First-principles data

## zinc-blende ZnSe (space group F-43m), under 1.5 GPa pressure
PBEsol results
volume: 22 Å³ per atom
experiment: ZnSe (F-43m) at ambient pressure: volume = 22.76 Å³/atom (diffraction)